Computed values

Task: estimate the BEEF-vdW result for zircon-type europium orthovanadate.
Answer: site-resolved spin magnetic moment of Eu 6.15 μB

Q: What does r2SCAN0 give for TbN (Fm-3m)?
A: The isotropic modulus of rigidity is 135 GPa, the E (polycrystalline average) is 323 GPa, the isotropic Poisson's ratio is 0.198, the C11 is 360 GPa, the C12 is 87.2 GPa and the C13 is 87.2 GPa.

Task: estimate the MS2 result for δ-AuSn (P63/mmc).
Answer: E_f -0.20 eV per atom
Measurements on it find a formation enthalpy of -30.5 kJ/mol, or -0.158 eV/atom (hexagonal, 298 K).

Q: What does RPA give for diniobium carbide (No. 62) (geometry optimized with r2SCAN)?
A: The crystal cohesive energy is 7.61 eV per atom.
In the lab, Nb2C (hexagonal, P63/mmc) shows a cohesive energy of 8.1 eV per atom (atomization energy from thermochemical data at 298 K).

Task: estimate the HSE06 result for sodium sulfate-V (geometry optimized with r2SCAN) (remark: on the structure from r²SCAN).
Answer: high-frequency dielectric constant ε∞ 2.15

Q: What does B3LYP give for zinc-blende silicon carbide?
A: The C33 is 411 GPa, the C44 is 257 GPa and the C66 is 257 GPa.
As measured, it has a C44 of 252 GPa (β (zincblende)).

Task: estimate the r2SCAN+D4 result for zircon-type terbium vanadate.
Answer: C33 332 GPa, C44 49.2 GPa and C66 16.4 GPa
Experiment gives it a C66 of 13.1 GPa.

Task: estimate the r2SCAN+D3 result for rock-salt strontium selenide.
Answer: highest Γ-point phonon frequency including LO-TO splitting 206 1/cm and LO(Γ) frequency 206 1/cm
In the lab, it shows a zone-centre LO phonon of 201 cm⁻¹.

Task: estimate the PBE0 result for halite (sodium chloride).
Answer: static εr 6.1
Measurements on it find a static permittivity of 5.9 (halite, at 1 MHz).

Q: What does BLYP give for hexagonal lutetium manganite (No. 185) (remark: in its own antiferromagnetic order)?
A: The total magnetic moment per atom is 0.00 μ_B/atom.

Task: estimate the SCAN result for SrHI3O9 (P21/c).
Answer: unit-cell parameter a 7.031 Å, unit cell dimension b 15.993 Å, unit-cell parameter c 7.338 Å and angle β between lattice vectors a and c 93.12 deg

Task: estimate the QSGW result for In2 Li2 S6 Si1 (No. 9) (geometry optimized with r2SCAN).
Answer: calculated band gap 4.48 eV
Experimentally, it has a band gap of 3.61 eV.

Q: What does RPBE give for niobium tin carbide MAX phase?
A: The unit-cell parameter a is 3.281 Å and the unit-cell parameter c is 14.000 Å.
Experiment gives it a = 3.227, c = 13.874 Å (synchrotron powder X-ray diffraction).

Q: What does revPBE give for beta-CdP2 (P43212)?
A: The unit-cell parameter a is 5.409 Å and the unit-cell parameter c is 20.122 Å.
As measured, CdP2 (P43212) has a = 5.283, c = 19.808 Å (diffraction).

Q: What does LAK give for Heusler Ni2NbSn?
A: The longitudinal sound speed cl is 5.10 km s⁻¹, the transverse sound velocity vt is 2.32 km s⁻¹ and the Debye temperature is 306 K.
In the lab, it shows a Debye temperature of 206 K (Heusler).

Q: What does PBE+U give for Bi2 Mo1 O6 (No. 14) (remark: of the electrons alone, at long wavelengths)?
A: The n is 2.32 and the linear birefringence is 0.0286.

Q: What does B3LYP give for antifluorite Be2B (Fm-3m)?
A: The K0 is 148 GPa.
Experimentally, it has a bulk modulus of 124 GPa (298 K, adiabatic).

Q: What does r2SCAN+D4 give for B2 ZrCo (Pm-3m)?
A: The total magnetic moment per atom is 0.49 μ_B/atom.

Task: estimate the rVV10 result for Na2 O1 Sb2 Ti2 (No. 139).
Answer: E_f -1.11 eV per atom

Task: estimate the revPBE result for Ge3 Ti5 (No. 193).
Answer: total magnetic moment per atom 0.00 μ_B/atom

Task: estimate the HSEsol result for Cu2 S4 Sn1 Tl2 (No. 72).
Answer: E_f -0.40 eV per atom

Task: estimate the PBE0 result for C6 Cr23 (No. 225).
Answer: site-resolved spin magnetic moment of Cr 3.61 μB

Task: estimate the r2SCAN+D3 result for CsCl-type cesium bromide.
Answer: unit-cell parameter a 4.285 Å
In experiments on it, a = 4.286 Å (CsCl type, 298 K).

Task: estimate the SCAN result for trigonal cesium antimony chloride (No. 150).
Answer: volume per atom 33.2 A^3/atom
Experiment gives it a volume of 33.68 Å³/atom (diffraction).

Q: What does HSE06+D3 give for osmium digermanide (No. 12)?
A: The calculated minimum direct band gap is 0.96 eV.

Task: estimate the AM05 result for rock-salt NaF (Fm-3m).
Answer: calculated minimum direct band gap 6.21 eV
In experiments on it, the band gap is 12.0 eV (rock-salt, approximate).

Task: estimate the revPBE+D3 result for cesium dihydrogen phosphate (No. 11).
Answer: K0 21 GPa

Q: What does LDA give for tetragonal germanium dioxide?
A: The E_f is -2.02 eV per atom.
In experiments on it, the formation enthalpy is -580.1 kJ/mol (298.15 K).

Task: estimate the r2SCANh result for spinel Tm2CdS4.
Answer: volume per atom 24.4 A^3/atom

Q: What does r2SCAN+D3 give for IrSb3 (Im-3)?
A: The volume per atom is 25.0 A^3/atom.
Experimentally, IrSb3 (Im-3) has a volume of 24.76 Å³/atom (diffraction).

Task: estimate the HSEsol result for CsBa2SnS4Cl (P21/c).
Answer: calculated minimum direct band gap 3.77 eV

Task: estimate the RPBE result for 1T-zirconium disulfide (No. 164) (remark: it relaxed far from the starting structure).
Answer: highest Γ-point phonon frequency including LO-TO splitting 327 1/cm